Computed values

DFT (r2SCAN) predicts that monoclinic BaSrYTaO6 in P2_1, no. 4 has a theoretical least direct gap of 4.28 eV.

DFT (r2SCAN) gives orthorhombic bismuth niobate in Cmc2_1, no. 36 a theoretical least direct gap of 3.02 eV. Measurements on BiNbO4 (P-1) find a band gap of 3.36 eV (powder, diffuse reflectance).

hybrid DFT (HSE06) gives monoclinic Bi3Sb5Te2Se7S3 in P2_1/m, no. 11 a theoretical least direct gap of 0.71 eV.

r²SCAN+rVV10 predicts that Mn2Sc2Se5 in C2/m has a theoretical least direct gap of 0.80 eV.